Simulation summary

G₀W₀@HSE06 predicts that lithium copper oxide (LiCuO2) in No. 227 (start: HSE06) has a G₀W₀(HSE06) fundamental gap of 2.68 eV, a minimum direct quasiparticle gap within a single spin channel (G_0W_0, HSE06 starting point) of 3.05 eV, an energy separation between spin-up and spin-down conduction band minima from one-shot GW on HSE06 of 4.14 eV and a splitting between majority- and minority-spin valence band edges in HSE06-based G0W0 of 0.05 eV.
G₀W₀@HSE06 gives K2NiN2H2 in No. 12 (start: HSE06) a G₀W₀(HSE06) fundamental gap of 3.95 eV, a minimum direct quasiparticle gap within a single spin channel (G_0W_0, HSE06 starting point) of 3.96 eV, an energy separation between spin-up and spin-down conduction band minima from one-shot GW on HSE06 of 0.00 eV and a splitting between majority- and minority-spin valence band edges in HSE06-based G0W0 of 0.00 eV.
G₀W₀@HSE06 gives bismuth manganese oxide (BiMnO3) in No. 15 (start: HSE06) a G₀W₀(HSE06) fundamental gap of 1.00 eV, a minimum direct quasiparticle gap within a single spin channel (G_0W_0, HSE06 starting point) of 1.01 eV, an energy separation between spin-up and spin-down conduction band minima from one-shot GW on HSE06 of 1.16 eV and a splitting between majority- and minority-spin valence band edges in HSE06-based G0W0 of 1.81 eV. When it is measured, the band gap is 0.9 eV (monoclinic distorted perovskite, powder, soft X-ray emission and absorption).
G₀W₀@HSE06 predicts that SrGe2VO6 in No. 15 (start: HSE06) has a G₀W₀(HSE06) fundamental gap of 2.59 eV, a minimum direct quasiparticle gap within a single spin channel (G_0W_0, HSE06 starting point) of 2.61 eV, an energy separation between spin-up and spin-down conduction band minima from one-shot GW on HSE06 of 0.00 eV and a splitting between majority- and minority-spin valence band edges in HSE06-based G0W0 of 0.00 eV.
G₀W₀@HSE06 predicts that iron fluoride (FeF3) in No. 63 (start: HSE06) has a G₀W₀(HSE06) fundamental gap of 4.57 eV, a minimum direct quasiparticle gap within a single spin channel (G_0W_0, HSE06 starting point) of 4.58 eV, an energy separation between spin-up and spin-down conduction band minima from one-shot GW on HSE06 of 0.00 eV and a splitting between majority- and minority-spin valence band edges in HSE06-based G0W0 of 0.00 eV.
G₀W₀@HSE06 gives FeV(BO3)2 in R-3 (start: HSE06) a G₀W₀(HSE06) fundamental gap of 3.12 eV, a minimum direct quasiparticle gap within a single spin channel (G_0W_0, HSE06 starting point) of 3.28 eV, an energy separation between spin-up and spin-down conduction band minima from one-shot GW on HSE06 of 1.94 eV and a splitting between majority- and minority-spin valence band edges in HSE06-based G0W0 of 1.58 eV.
G₀W₀@HSE06 gives calcite-type VBO3 (start: HSE06) a G₀W₀(HSE06) fundamental gap of 3.59 eV, a minimum direct quasiparticle gap within a single spin channel (G_0W_0, HSE06 starting point) of 3.65 eV, an energy separation between spin-up and spin-down conduction band minima from one-shot GW on HSE06 of 1.25 eV and a splitting between majority- and minority-spin valence band edges in HSE06-based G0W0 of 2.13 eV.
G₀W₀@HSE06 gives Ag2Cu(SO4)F2 in Cm (start: HSE06) a G₀W₀(HSE06) fundamental gap of 5.43 eV, a minimum direct quasiparticle gap within a single spin channel (G_0W_0, HSE06 starting point) of 5.43 eV, an energy separation between spin-up and spin-down conduction band minima from one-shot GW on HSE06 of 0.21 eV and a splitting between majority- and minority-spin valence band edges in HSE06-based G0W0 of 0.00 eV.